Computed values

Ni23Ge6Se4 in C222 by r2SCAN+rVV10 -> magnetization M 0.00 μB/atom
BiGaO₃ in R3̄c by r2SCAN -> formation enthalpy -1.60 eV per atom
Ca₂LaRuO₆ in Pc, neutral vacancy on the oxygen sublattice, under oxygen-rich conditions by r2SCAN -> defect formation energy 4.36 eV
Co₅Pt₄Ga₃ in C2/m by r2SCAN -> bulk modulus K 201 GPa
wurtzite zinc monosulfide in P6₃mc by r2SCANh -> average volume per atom 19.6 Å^3/atom [experimental value: volume = 19.81 Å³/atom (diffraction)]
HgGaS₂Cl in Pmn2₁ by r2SCAN+rVV10 -> formation enthalpy -0.73 eV per atom
Ba2O in Pa-3 by r2SCAN -> formation enthalpy -1.44 eV per atom
Mg₂WMo₅S₈ in P1 by r2SCAN+rVV10 -> formation enthalpy -0.96 eV per atom
Lu₄ScN₅ in I4/m by HSE06 -> calculated minimum direct energy gap 1.63 eV, calculated SOC-corrected band gap 0.83 eV
Zn2InNbN4 in Pm, (101) surface by r2SCAN+rVV10 (remark: may be polar) -> γ_surf 1.45 J m⁻²
Cs₂InBTe₅ in P1 by r2SCAN+rVV10 -> formation enthalpy -0.61 eV per atom
cubic BaSnO3 in Pm-3m, (110) surface by r2SCAN -> γ_surf 1.44 J m⁻²